Si₄GeC₃ (P4̄3m, No. 215) by DFT (PBE) (remark: doubtful) -> DOS within ~0.4 eV of EF 0.109 states/eV per atom
(0001) In surface (P6₃/mmc, No. 194), 8.3 Å film by revPBE -> work function 3.81 eV; vs experimental value: In (tetragonal, In type, I4/mmm): work function 4.08 eV
(110) fcc Ir surface (Fm3̄m, No. 225), 12.2 Å film by optB88-vdW -> work function 5.33 eV; vs experimental value: work function 5.42 eV (fcc, single crystal, (110) face, field emission retarding potential)
(111) In₃Lu surface (Pm3̄m, No. 221), 5.2 Å film by revPBE+D3(BJ) -> work function 3.51 eV
InScYN₃ (P3m1, No. 156), Pb_In defect, 1 in 4 by r2SCAN meta-GGA -> substitution energy 2.64 eV
SnZn₂GeS₆ (R3, No. 146) by PBE0@PBE -> calculated band gap 1.31 eV
CdO, (110)-oriented film, about 9 Å thick, with Cu for the outermost Cd by r2SCAN meta-GGA -> magnetization M 0.20 μ_B/atom
Ga₂In₂Se₃Te (R3m, No. 160), neutral Gaᵢ defect, 32-atom cell, from the pure elements by PBE+D3(BJ) -> defect formation energy 1.11 eV
LiNaC₂ (C2, No. 5) by DFT (PBE) -> cell length a 6.533 angstrom, unit cell dimension b 6.174 angstrom, c 9.541 angstrom
bcc Ba by DFT (PBE) -> DOS within ~0.4 eV of EF 1.481 states/eV per atom, isotropic shear modulus μ (Hill approximation) 5.58 GPa, E_VRH 13.80 GPa, elastic stiffness c11 11.70 GPa, elastic stiffness c12 7.28 GPa, elastic stiffness c44 10.18 GPa; vs experimental value: shear modulus 4.86 GPa (bcc, 298 K, annealed), Young's modulus 12.8 GPa (bcc, 300 K, annealed), C11 12.6 GPa (single crystal), C12 8 GPa (single crystal), C44 9.5 GPa (single crystal)
Al₃YPN₃ (Cm, No. 8) by vdW-DF-C09 -> formation energy from the elements -1.39 eV/atom
CdHgTe₂ (I4̄2d, No. 122) by DFT-LDA -> calculated band gap 0.00 eV
Ir₃CoMn₄Si₄ (Pm, No. 6) by r2SCAN+rVV10 (remark: doubtful: it includes the strain energy of another functional's geometry) -> formation energy from the elements -0.60 eV/atom
beta-Ge₃N₄, neutral V_Ge defect, 28-atom cell by DFT (PBEsol) -> mean outward NN displacement Δr around the defect 0.009 angstrom, largest host-atom relaxation distance 0.262 angstrom
ZnMgO₂ (Cm, No. 8), La_Mg defect (site 4 of 4), 1 in 8 by DFT (PBEsol) -> calculated maximum bandgap in the neighbourhood of the Fermi energy 1.744 eV, calculated occupied-unoccupied gap 0.000 eV; vs experimental value: ZnMgO2 (alloy, P63mc): band gap 4.5 eV (film)
Ni2GeSi (Pmn21), (100) surface, 10.2 Å film by DFT (PBE) -> DOS within ~0.2 eV of EF 0.401 states/eV per atom
zinc-blende InSb (F-43m), neutral Sb vacancy, 32-atom cell, Sb-rich by DFT-LDA (remark: doubtful: it includes the strain energy of another functional's geometry) -> defect formation energy 2.77 eV
(001) tetragonal InLiO₂ surface, 7.1 Å film by PBE+D3(BJ) (remark: doubtful: it includes the strain energy of another functional's geometry) -> surface energy 1.08 J/m²
Zn₃MgS₂Se₂ (P3m1, No. 156) by HSE06@PBE -> calculated band gap 2.44 eV
Sr3VMnO8 (R3m) by HSE06 hybrid DFT -> calculated occupied-unoccupied gap 3.428 eV, maximum spin magnetic moment on a single atom 1.781 μB
Bi₂Y₂Se₃Te₃ (Cm, No. 8), two-dimensional crystal, 1 layer by PBE+D3(BJ) -> avg. NN distance rNN 2.929 angstrom, vertical distance between the top and bottom atoms 7.170 angstrom, cell length a 4.234 angstrom, unit cell dimension b 7.324 angstrom
RuCuAl4 (I422) by vdW-DF-C09 (remark: doubtful: it includes the strain energy of another functional's geometry) -> formation energy from the elements -0.27 eV/atom
InGa4Al3Sb8 (Pm) by PET-OMat-S (machine-learned potential) -> isotropic shear modulus μ (Hill approximation) 26.43 GPa, E_VRH 66.06 GPa, highest zone-center phonon frequency of the computed cell 308.1 cm^-1
orthorhombic GaLiS₂, neutral V_S defect (site 2 of 2), 32-atom cell by HSE06@PBE -> calculated maximum bandgap in the neighbourhood of the Fermi energy 3.269 eV, calculated occupied-unoccupied gap 3.269 eV; vs experimental value: undoped GaLiS2 (Pna21): band gap 4.15 eV